Formula & Space group & Case & Functional & Calculated direct band gap [eV] & observed \\
\hline
monoclinic Cl5 K1 Pb2 & P2$_{1}$/c & cell and ions relaxed in r2SCAN+rVV10 & B3LYP & 5.14 & band gap 4.79 eV (monoclinic) \\
CdMoTeO6 & P-421m & on the r2SCAN+rVV10 structure & HSE06 with spin-orbit coupling & 4.37 & band gap 3.59 eV (tetragonal) \\
rock-salt SrO & Fm-3m & on the r2SCAN structure & mBJ & 5.02 & smallest direct gap 5.79 eV (NaCl type, single crystal, 2 K, direct gap at X point) \\
kesterite-type ZnCu$_2$GeS$_4$ & - & - & BEEF-vdW & 0.53 & band gap 2.25 eV (single crystal, spectroscopic ellipsometry at room temperature) \\